Simulation summary

Task: estimate the r²SCAN+rVV10 result for RhSn (P213) (remark: doubtful: it includes the strain energy of another functional's geometry).
Answer: formation energy per atom -0.52 eV/atom

Task: estimate the evGW0@PBEsol result for monoclinic La4Se3SCl4 (Pm, No. 6).
Answer: computed electronic band gap 2.90 eV

In experiments on Sn (Fd-3m), the band gap is 0 eV (at an unstated temperature).
Task: estimate the DFT-HSE06 result for orthorhombic tin (Cmce, No. 64).
Answer: computed electronic band gap 0.00 eV

Task: estimate the DFT-r2SCAN result for rhombohedral In3AlSb2As2 (R3m, No. 160).
Answer: lowest zone-centre optic mode frequency (negative when imaginary) 30.11 cm⁻¹

Experiment gives Au (Fm-3m) a band gap of 0 eV (a metal, no gap).
Task: estimate the SCAN+rVV10 result for hcp gold.
Answer: computed electronic band gap 0.00 eV

Task: estimate the HISS result for Ca3Mg2Cu2As4 (P-3m1).
Answer: computed minimum direct band gap 1.867 eV and direction-averaged hole mass mh (harmonic mean) 0.193 m_0

Task: estimate the DFT-HSE06 result for monoclinic Rb2NaInI2Cl2 (P2/m, No. 10) (remark: doubtful: the cell and its end members may not have kept one structure).
Answer: alloy formation enthalpy from the P2/m parent compounds Rb2NaInI4 and Rb2NaInCl4 34.56 meV/atom

Q: What does HSE06+BSE give for BaAlGaB2O7 (R3)?
A: The binding energy E_bind of the lowest momentum-direct exciton is 1.355 eV, the spectral position of the lowest-energy bright exciton is 4.803 eV and the real part of the complex refractive index at 589 nm with excitonic effects is 1.669.

Q: What does DFT-HSE06 give for monoclinic tantalum niobium nitride (Ta2NbN3) (Cm, No. 8)?
A: The volume is 10.7 Å³ per atom.

Q: What does r²SCAN+D3(BJ) give for trigonal AcF2I (P-3m1, No. 164) (uniaxial strain ∥ [1-100]: -0.8%)?
A: The volume is 24.1 Å³ per atom.

Q: What does PET-MAD-S 1.6 (machine-learned potential) give for HfSnO4 (Cmmm)?
A: The volume is 12.3 Å³ per atom.

Task: estimate the DFT-HSE06 result for orthorhombic La-Pd-Pt-Ag compound LaPd2Pt2Ag (Imm2, No. 44).
Answer: computed electronic band gap 0.00 eV